compound; symmetry; case; theory; remark; result; measured
β-Ge3N4; -; (0001) facet, 7.7 Å thick layer; PBE+D3; doubtful: it includes the strain energy of another functional's geometry; surface formation energy 2.14 J/m^2; -
rhombohedral LaOF; -; neutral La monovacancy, supercell size: 24 atoms, reference: pure elements; SevenNet-l3i5 (machine-learned potential); -; E_form 13.92 eV; -
orthorhombic Ta2O5; Cmmm; (010) facet, 6.5 Å thick layer; GGA-PBEsol; -; "mean nearest-neighbour distance 1.927 Å; distance between the top and bottom atomic planes of the slab 4.521 Å; minimum interatomic distance 1.879 Å"; -
Z phase (NbCrN); -; neutral Cr monovacancy, supercell size: 24 atoms, reference: pure elements; PET-OMat-S (machine-learned potential); -; E_form 2.27 eV; -
CoNiSi2; -; (110) film, about 9 Å thick ({110} on the underlying tetragonal axes); GGA-PBE; -; work function 4.88 eV; -
monoclinic ordered W0.25Mo0.75S1.5Se0.5; Cm; neutral Mo monovacancy (site 1 of 3), periodic cell with 24 atoms; vdW-DF-C09; -; calculated ε(lowest unoccupied) − ε(highest occupied) 0.070 eV; -
tetragonal CsOs2O6; I41/amd; neutral Os monovacancy, periodic cell with 36 atoms; GGA-PBE; -; D(E) averaged from about 0.4 eV below to about 0.4 eV above EF 0.480 states/eV per atom; -
LiAgCl2; R3m; (11-20) surface, 8.0 Å film; DFT-LDA; doubtful: it includes the strain energy of another functional's geometry; surface formation energy 0.22 J/m^2; -
tetragonal NbNO; I41md; -; DFT-LDA; doubtful: it includes the strain energy of another functional's geometry; ΔEf -2.01 eV per atom; -
trigonal Ti3CN2; P-3m1; B replacing N, dopant: B, 25%; WC; -; D(E) averaged from about 0.4 eV below to about 0.4 eV above EF 0.348 states/eV per atom; -
tetragonal WGeSi; I4mm; -; r2SCAN+D3(BJ)-ATM; -; mean atomic volume 14.1 A^3/atom; -
hexagonal PbI2; P63mc; freestanding sheet, 2 layers thick; PBEsol+D3(BJ); -; ionization energy 6.27 eV; -
trigonal Hf2ZrC3; P-3m1; -; revPBE; -; D(E) averaged from about 0.4 eV below to about 0.4 eV above EF 0.145 states/eV per atom; -
monoclinic ordered W0.5Mo0.5Te2; Cm; freestanding sheet, 2 layers thick; r2SCAN+rVV10; doubtful; ionization energy 4.99 eV; -
rhombohedral AgBiS2; R-3m; (11-20) facet, 4.0 Å thick layer; PET-OMAD-S+D3(BJ) (machine-learned potential); -; surface formation energy 0.68 J/m^2; -
monoclinic ordered Al0.25In0.25Ga0.5As; Pm; -; GGA-PBEsol; -; "mass density 5.009 g/cm3; mean nearest-neighbour distance 2.473 Å; average distance from In to its 4 nearest neighbors 2.586 Å; average distance from Al to its 4 nearest neighbors 2.468 Å"; -
fluorite-type NiSi2; -; -; RPBE; -; "D(E) averaged from about 0.2 eV below to about 0.2 eV above EF 0.288 states/eV per atom; average Fermi velocity 6.750 10⁵ m/s"; -
Mg5Au; R32; Cu substituting for Au, 1 in 4; r2SCAN meta-GGA; doubtful; D(E) averaged from about 0.4 eV below to about 0.4 eV above EF 0.316 states/eV per atom; -
orthorhombic ordered NiGe0.5Si0.5; Pmm2; (110) facet, 9.1 Å thick layer; r2SCAN meta-GGA; doubtful: it includes the strain energy of another functional's geometry; surface formation energy 0.88 J/m^2; -
half-Heusler TiPtGe; F-43m; (110) surface, 8.4 Å film; r2SCAN meta-GGA; -; surface formation energy 2.11 J/m^2; -
alpha-Al2O3; -; -; DFT-LDA; -; "calculated widest band gap in the vicinity of the Fermi level 6.077 eV; calculated ε(lowest unoccupied) − ε(highest occupied) 6.077 eV"; band gap 8.7 eV (α, single crystal)
Ti2HfCN2; Imm2; (010) surface, 8.7 Å film; PET-OMAD-S (machine-learned potential); -; surface formation energy 1.59 J/m^2; -
fcc Zr; -; -; r2SCAN meta-GGA; -; mean atomic volume 23.3 A^3/atom; Zr (Im-3m): volume 23.72 Å³/atom (diffraction)
trigonal ordered Mg0.25Zn0.75S; P3m1; neutral S monovacancy (site 1 of 4), 32-atom supercell at +1% equibiaxial strain parallel to (0001), pure elements as reservoirs; PET-OMAD-S (machine-learned potential); -; E_form 3.74 eV; -